PtCe (space group Cmcm) by HSEsol => spin moment of cerium 1.00 μB
Bi2Sr2O5 (space group Pnma), r2SCAN-optimized structure by B3LYP => computed band gap 3.67 eV
SnTl2S3 (space group C2/m) by r2SCAN+D4 => E_f -0.52 eV/atom
ZnEu2Ge2OS6 (space group P-421m) by r²SCAN => V/N 22.5 Å^3/atom
scheelite-type MoBaO4 by optB88-vdW => a-axis lattice constant 5.613 Å, c-axis length 12.786 Å [observed: a = 5.585, c = 12.829 Å (powder XRD)]
Fe2BP3O12 (space group P63/m) by HSE06+D3 => a-axis lattice constant 8.005 Å, c-axis length 7.392 Å [observed: a = 8.031, c = 7.409 Å (hexagonal)]
CuBaSF (space group P4/nmm) by GGA-PBEsol => V/N 18.2 Å^3/atom
AlTa4C3 (space group P63/mmc) by r2SCAN+D4 (remark: the same as without the splitting, since it is a metal in r²SCAN+D4) => maximum Gamma-point phonon wavenumber with the LO-TO correction 683 cm⁻¹
α-NiS by revPBE (remark: in its own antiferromagnetic order) => net magnetization 0.00 μB per atom
L12 Rh3Nb by PBE0 => orientation-averaged shear modulus G 176 GPa, isotropic Young's modulus 439 GPa, isotropic Poisson's ratio 0.247, C11 479 GPa, C12 195 GPa, C13 195 GPa
Pt2Pr (space group Fd-3m) by optB86b-vdW => V/N 19.6 Å^3/atom [observed: volume = 19.09 Å³/atom (diffraction)]
CrOCl (space group Pmmn) by LAK => E_f -2.13 eV/atom [observed: formation enthalpy = -139 kcal/mol]